Computed values

Ni3AuSn2Sb in Cm (+2% biaxial strain in the (001) plane) was studied in PBEsol+DMFT, where its maximum dynamically screened moment of a d shell in the paramagnetic state equals 0.061 Bohr magnetons, its largest instantaneous d-shell magnetic moment equals 0.974 Bohr magnetons and its quasi-particle mass in units of the bare band mass equals 1.239. Pb2SrN2 in P-3m1, trigonal (fixed SrCa2N2 cell) was studied in HSEsol, where its calculated minimum direct energy gap equals 0.647 eV. Pd2CuAl in P4/mmm (on the lattice of Pd2CuIn) was studied in rMS-RPBEl, where its N(E) within ~0.2 eV of EF equals 0.216 states/eV per atom and its Fermi velocity averaged over the Fermi surface equals 5.622 10⁵ m/s. Within r2SCAN, GaZnCo2Pt2Hf2 in P-4m2, tetragonal (+1.5% uniaxial deformation along [110]) is found to have a magnetization M of 0.4 μ_B/atom. Within PBEsol, Fe3UB2 in P6/mmm, hexagonal is found to have a volume of 10 Å³/atom. Experimentally, it has a volume of 11.04 Å³/atom (diffraction). Within r2SCAN, ZnNiCo2Zr4 in R-3m, rhombohedral is found to have a N(E) within ~0.2 eV of EF of 0.969 states/eV per atom, a shear modulus (VRH average) of 19.13 GPa, a polycrystalline Young's modulus (Hill) of 54.94 GPa, an elastic tensor component C11 of 182.7 GPa, an elastic tensor component C12 of 124.2 GPa and an elastic tensor component C13 of 129.5 GPa. Within SCAN+rVV10, AuPtTaMg in P4mm, tetragonal is found to have a formation energy of -0.7 eV/atom. Within r2SCAN+D3(BJ), OsKOBr4 in C2/m, monoclinic is found to have a volume of 25 Å³/atom. MoRu2Co in Pmm2 was studied in PBEsol, where its calculated bandgap equals 0.0 eV. Within PBEsol, LaNaK2F6 in I4/m, tetragonal ((001) biaxial strain, ε∥ = +1.5%, ε⊥ = 0) is found to have an electron band mass of 0.57 m_0. Within r2SCAN, Sc6CuTeSe in P-62c is found to have a volume of 21 Å³/atom. Ga2Ir3Zr in P4/mmm, tetragonal (5 GPa) was studied in HSE06, where its volume equals 15 Å³/atom. Within r2SCAN+D3(BJ), PtTiNb2S8 in P3m1 (at 1.5 GPa) is found to have a N(E) within ~0.4 eV of EF of 0.356 states/eV per atom. V2B in I4/mcm was studied in OFR2, where its N(E) within ~0.2 eV of EF equals 0.591 states/eV per atom. Within r2SCAN, ordered Mg0.4Zn0.6O in Imm2, orthorhombic is found to have a volume of 12 Å³/atom. TiO2-II in Pbcn, orthorhombic was studied in DD-RSH-CAM, where its calculated bandgap equals 4.8 eV. Experiment gives TiO2 (Pbcn) an optical gap of 3.18 eV (nanostructure, roughly, taken as an indirect gap, at an unstated temperature, by EELS and diffuse reflectance, on a nanocrystalline powder).